| crystal | symmetry | system | functional | calculated lowest direct bandgap [eV] | experiment |
|---|---|---|---|---|---|
| MgZnO2 | P-6m2 | - | hybrid DFT (HSE06) | 3.662 | MgZnO2 (alloy, P63mc): band gap 4.5 eV (film) |
| ScCu2InO4 | P-3m1 | - | GW (G0W0 from PBE) | 2.237 | - |
| Pt4Tl2Bi3I3 | - | two-dimensional crystal | RPBE | 1.242 | - |
| In2Ga2P3As | Pm | - | HSE06@PBE | 1.362 | - |
| Al4TeSeS2 | P3m1 | +1.5% biaxial strain parallel to (0001) | PBE+D3(BJ) | 1.246 | - |
| Mg5Zn3O8 | R3m | - | hybrid DFT (HSE06) | 4.242 | - |
| fluorite-type strontium chloride | Fm-3m | ε_biax = +2% in the (001) plane, all other strains zero | GW (G0W0 from PBE) | 7.767 | unstrained SrCl2 (Fm-3m): band gap 7.5 eV |
| MgInAlO4 | R3m | - | DFT-PBEsol | 2.783 | - |
| SnGeO4 | P21/c | - | LAK | 1.750 | - |
| InGa2AlSe6 | R3 | - | r²SCAN+D4 | 0.335 | - |
| HfSnS4 | P-3m1 | under an applied pressure of 0.5 GPa | PBE+D3(BJ) | 1.592 | - |
| Cd5HgS2Se4 | P3m1 | ε_biax = +2.4% in the (0001) plane, all other strains zero | DFT (r2SCAN) | 0.577 | - |
| InGaS2 | - | two-dimensional crystal, in the InGaSe2 lattice | DFT-PBEsol | 1.344 | - |
| CdPtF6 | R-3m | - | HSE06@PBE | 4.540 | - |
| AlN (aluminum nitride) | - | - | DFT (LDA) | 4.176 | band gap 6.2 eV (2H, 300 K) |
| In2GeSiO7 | Cm | -0.75% uniaxial strain along [100] | PBE0@PBE | 5.063 | - |